DFT results

With r2SCAN+rVV10, we obtain for ZrSiS (P4/nmm) a compression modulus of 138 GPa. In the lab, it shows a bulk modulus of 141 GPa (tetragonal PbFCl-type, high-pressure synchrotron XRD).
Calculations on Cs$_{2}$Ag$_{2}$TiS$_{4}$ (P4$_{2}$/mcm) with HSE06+D3 yield a calculated VBM–CBM gap of 2.3 eV. As measured, Cs2Ag2TiS4 (P42/mcm) has a band gap of 2.44 eV (optical absorption).
With AM05, we obtain for K$_{2}$PdSe$_{10}$ (Pbam) a ΔH$_{f}$ of -0.4 eV/atom.
With HSE06+D3, we obtain for B20 PdGa a ΔH$_{f}$ of -0.9 eV/atom. Experimentally, it has a formation enthalpy of -143.2 kJ/mol (powder, direct synthesis calorimetry).
With LAK, we obtain for double perovskite Ba$_{2}$NiWO$_{6}$ a ΔH$_{f}$ of -2.7 eV/atom.
With DFT (PBE), we obtain for Pb$_{2}$MnO$_{4}$ (P$\bar{4}$2$_{1}$c) a Mn spin moment of 2.36 Bohr magnetons.
Calculations on Pb3O4 (P42/mbc) with MS2 yield a calculated minimum direct energy gap of 1.32 eV.
With PBE0, we obtain for NaV$_{2}$O$_{4}$ (C2/c) a volume per atom of 12 A^3/atom. When it is measured, the volume is 11.58 Å³/atom (293 K, diffraction).
With MACE-MPA-0 (a learned potential that was trained on PBE), at its own relaxed structure and not DFT's, we obtain for half-Heusler HfPdSn a ΔH$_{f}$ of -0.7 eV/atom.
With revTPSS, we obtain for rutile FeF$_{2}$ (P4$_{2}$/mnm) an isotropic modulus of rigidity of 31.2 GPa, a Young's modulus of a randomly oriented polycrystal of 84.8 GPa, an isotropic transverse contraction ratio of 0.360, a single-crystal elastic constant C11 of 114 GPa, a single-crystal elastic constant C12 of 89.3 GPa and a single-crystal elastic constant C13 of 88.5 GPa. Experiment gives FeF2 (P42/mnm) a C11 of 126.5 GPa (1.5 K), a C12 of 98.7 GPa (at 1.5 K) and a C13 of 93 GPa (at 1.5 K).
Calculations on delafossite CuGaO$_{2}$ (R$\bar{3}$m) with DFT (LDA) (remark: without LO-TO splitting) yield a highest optical phonon frequency at Γ of 732 cm-1. Experimentally, it has a highest zone-centre phonon of 729 cm⁻¹ (rhombohedral delafossite, Raman spectroscopy).
With rVV10, we obtain for Ba$_{4}$B$_{11}$O$_{20}$F (Cmc2$_{1}$) a volume per atom of 12 A^3/atom. Experiment gives Ba4B11O20F (Cmc21) a volume of 12.04 Å³/atom (296 K, diffraction).